DFT results

Task: estimate the HISS result for Sn₃HfO₈ [#71] (at the lattice parameters of Sn₃GeO₈).
Answer: computed band gap Eg 5.52 eV

Task: estimate the r2SCAN+D3(BJ) result for wurtzite BAs [P63mc].
Answer: computed band gap Eg 1.33 eV
Experiment gives BAs (zincblende, F-43m) a band gap of 1.83 eV (single crystal, UV-Vis transmission).

Q: What does r2SCAN+SOC give for Si₃Ge₂Sn [#44]?
A: The computed band gap Eg is 0.41 eV.

Q: What does DFT (LDA) give for SrCa₂NP [#123]?
A: The computed band gap Eg is 0.25 eV.